CrAl4 (I4/m) by r2SCAN + spin-orbit coupling -> magnetic anisotropy constant K 0.012 MJ/m³, magnetocrystalline anisotropy (MCA) 0.0054 meV per magnetic atom
Ca2NiPt4Ga3 (P-4m2) by r²SCAN -> elastic anisotropy index Aᵁ 0.23
yavapaiite-type BaGe(PO4)2 (C2/m), C substitutional on O, crystallographic position 8j, x/a = 0.02, y/b = 0.25, z/c = 0.32 by r2SCAN with HSE06 band edges (remark: further charges may be stable) -> trap level Et − Ev (+4/+2) 1.15 eV, trap depth Ec − Et (+4/+2) 5.39 eV
hcp Y (P63/mmc) by HSE06+D3 -> magnetic moment 0.70 μ_B/atom
ordered Hg0.5Cd0.5Te (Pbcn) by r2SCAN+rVV10 -> EFG tensor eigenvalue Vzz for Hg -62.2 ×10²¹ V/m², (Vxx − Vyy)/Vzz at the Hg site 0.10, magnitude of the Hg quadrupole coupling constant 582 MHz, highest Hg NQR frequency 292 MHz
CuInZrS3 (Cmcm) by GW (G0W0 from r2SCAN) -> computed band-gap energy 1.35 eV
Ba2Pd3Au (R-3m) by r²SCAN -> EFG tensor eigenvalue Vzz for Au -34.9 ×10²¹ V/m², (Vxx − Vyy)/Vzz at the Au site 0.00, magnitude of the Au quadrupole coupling constant 462 MHz, highest Au NQR frequency 231 MHz
BaCaMgP2 (Cmc2_1) by HSE06 + spin-orbit coupling -> Sa (undoped, 600 K) -994 uV/K, intrinsic Seebeck coefficient along the b axis at 600 K -411 uV/K, undoped c-axis Seebeck coefficient at 600 K 656 uV/K
PbAuAsO4 (P2/c), 197Au Mössbauer spectrum by r²SCAN -> nuclear quadrupole splitting of Au -3.54 mm/s, EFG tensor eigenvalue Vzz for Au -29.4 ×10²¹ V/m², (Vxx − Vyy)/Vzz at the Au site 0.93
AgMnAuO4 (Imma) by r2SCAN + spin-orbit coupling -> magnetic anisotropy constant K 0.081 MJ/m³, magnetocrystalline anisotropy (MCA) 0.045 meV per magnetic atom
LiAg2IrF8 (P2/m) by r2SCAN+rVV10 -> Ir-site μ_spin magnitude (incl. SOC) 0.28 Bohr magnetons
MnIr2Ga4 (R-3m), 193Ir Mössbauer spectrum by r²SCAN -> nuclear quadrupole splitting of Ir 0.55 mm/s, EFG tensor eigenvalue Vzz for Ir 3.54 ×10²¹ V/m², (Vxx − Vyy)/Vzz at the Ir site 0.00
α-lithium iridate (C2/m) by r²SCAN -> a-axis length 5.051 Å; vs experimental value: a = 5.17, b = 8.937, c = 5.123 Å (powder XRD, on the paper's own axes)
K2PdPtO4 (Amm2) by r2SCAN shifted to the HSE06 gap -> 589 nm absorption coefficient due to k-conserving transitions 41 per μm
RhAsSe (P2_13) by r²SCAN -> e⁻ polaron eff. mass 0.55 m_0
wurtzite-stannite Cu2HgSiS4, neutral Si-site vacancy, Si-rich chemical potentials by r²SCAN (remark: ends as Cu on Si's site beside a vacancy of Cu) -> defect formation enthalpy ΔHf 3.08 eV